First-principles data

## Ag3GeF7 [Cm]
r²SCAN results
ν of the strongest IR band: 592 cm-1
highest infrared intensity among the vibrational modes: 297 km/mol
total integrated IR intensity: 2143 km/mol
maximum polar-mode LO frequency ω_LO: 634 cm-1

## chalcopyrite ZnSnN2
HSE06 + spin-orbit coupling results
intrinsic Seebeck coefficient along the a axis at 900 K: -449 uV/K
intrinsic c-axis thermopower at 900 K: -445 uV/K

## Ag2MnGeS4 [I-4]
r²SCAN results
average on-site force constant of Ag: 44 N/m
average on-site force constant of Mn: 108 N/m
average on-site force constant of Ge: 241 N/m
average on-site force constant of S: 136 N/m

## Fe2SiO4 [R-3]
r2SCAN+U results
maximum phonon wavenumber: 949 cm-1
frequency of the highest longitudinal optical (LO) mode at the Γ point: 945 cm-1
phonon band center: 411 cm-1
Debye temperature θ_D from the average phonon frequency: 788 K
widest phononic band gap: 214 cm-1
zero-point vibrational energy (ZPVE): 76.4 meV atom⁻¹
observed: Fe2SiO4 (olivine, Pnma): Debye temperature 511.2 K (298 K, from elastic constants, from Hill average of measured single-crystal elastic constants, resonance)

## Hg3AsSe4Br [P63mc]
r2SCAN+rVV10 and r2SCAN results
remark: signs depend on the cell's orientation
e15 component of the piezoelectric stress tensor: 0.00 C m⁻²
e31 component of the piezoelectric stress tensor: 0.07 C m⁻²
e33 component of the piezoelectric stress tensor: 0.16 C m⁻²

## Eu7Cl2F12 [P-6]
r²SCAN results
specific heat at constant volume at 298 K: 0.354 J/g·K

## BaIn(BO3)F2 [P63/m]
r²SCAN results
vibrational Helmholtz energy A_vib at 50 K: 72 meV atom⁻¹
vibrational Helmholtz energy A_vib at 100 K: 69 meV atom⁻¹
vibrational Helmholtz energy A_vib at 200 K: 56 meV atom⁻¹
vibrational Helmholtz energy A_vib at 298 K: 35 meV atom⁻¹
vibrational Helmholtz energy A_vib at 600 K: -64 meV atom⁻¹
vibrational Helmholtz energy A_vib at 1000 K: -249 meV atom⁻¹

## As2Se3 [Pnma]
r2SCAN+rVV10 results
ΔE_f: -0.10 eV atom⁻¹
observed: As2Se3 (P21/c): formation enthalpy -85.9 kJ/mol (at 298 K, by fluorine combustion calorimetry)

## Sb4Te3 [R-3m]
r2SCAN+rVV10 results
dω_max/dP: -0.9 cm-1/GPa
γ_i of the highest-frequency mode: -0.16
minimum phonon Gruneisen parameter with a low-frequency cutoff of 50 cm-1: -0.3
bulk modulus: 32 GPa

## RbRa2Ni2F9 [R3m]
r2SCAN+U results
root-mean-square displacement of Rb along one axis at 0 K: 0.048 angstrom
root-mean-square displacement of Ra along one axis at 0 K: 0.033 angstrom
root-mean-square displacement of Ni along one axis at 0 K: 0.041 angstrom
root-mean-square displacement of F along one axis at 0 K: 0.066 angstrom

## LaRh3B2 [P6/mmm]
r²SCAN results
root-mean-square displacement of La along one axis at 298 K: 0.086 angstrom
root-mean-square displacement of Rh along one axis at 298 K: 0.076 angstrom
root-mean-square displacement of B along one axis at 298 K: 0.085 angstrom

## AgSb(SO4)2 [R-3], electron carriers
HSE06 + spin-orbit coupling results
absolute Seebeck coefficient S(T = 300 K) at doping level N = 1e+18 cm⁻³: -455 uV/K
absolute Seebeck coefficient S(T = 300 K) at doping level N = 1e+19 cm⁻³: -262 uV/K
absolute Seebeck coefficient S(T = 300 K) at doping level N = 1e+20 cm⁻³: -98 uV/K
absolute Seebeck coefficient S(T = 300 K) at doping level N = 1e+21 cm⁻³: -32 uV/K

## Bi2Te2S [P21/m]
HSE06 + spin-orbit coupling results
Seebeck coefficient α (undoped, direction of maximum σ, T = 300 K): -345 uV/K
Seebeck coefficient α (undoped, direction of maximum σ, T = 600 K): -269 uV/K
Seebeck coefficient α (undoped, direction of maximum σ, T = 900 K): -243 uV/K
intrinsic S at room temperature along the principal axis with the second-largest σ: -111 uV/K
intrinsic S at T = 600 K along the principal axis with the second-largest σ: 21 uV/K
intrinsic S at T = 900 K along the principal axis with the second-largest σ: 59 uV/K

## ordered Zr0.5Ti0.5Se2 [P2/m], mobile holes (h⁺)
r2SCAN + spin-orbit coupling results
remark: The undoped crystal's own electrons and holes change the coefficient by 10 μV/K or more up to 10¹⁹ per cm³ at 300 K, up to 10²⁰ at 600 K and up to 10²⁰ at 900 K, and the second set's often at heavier doping and lower temperature too. Those values hang on the overlap, and on giving electrons and holes the same relaxation time. r2SCAN can close a real gap. HSE06 gives these bands a gap of 0.23 eV
absolute Seebeck coefficient S(T = 300 K) at doping level N = 1e+18 cm⁻³: 21 uV/K
absolute Seebeck coefficient S(T = 300 K) at doping level N = 1e+19 cm⁻³: 33 uV/K
absolute Seebeck coefficient S(T = 300 K) at doping level N = 1e+20 cm⁻³: 79 uV/K
absolute Seebeck coefficient S(T = 300 K) at doping level N = 1e+21 cm⁻³: 27 uV/K

## Ca4P2Te [I-42d]
r2SCAN+rVV10 and r2SCAN results
single-crystal elastic constant C11: 98.9 GPa
single-crystal elastic constant C12: 26.9 GPa
single-crystal elastic constant C13: 19.0 GPa
single-crystal elastic constant C33: 106 GPa
single-crystal elastic constant C44: 25.1 GPa
single-crystal elastic constant C66: 22.7 GPa

## ZnMnIn4S8 [Cm]
r2SCAN+rVV10 results
average on-site force constant of Zn: 104 N/m
average on-site force constant of Mn: 73 N/m
average on-site force constant of In: 156 N/m
average on-site force constant of S: 129 N/m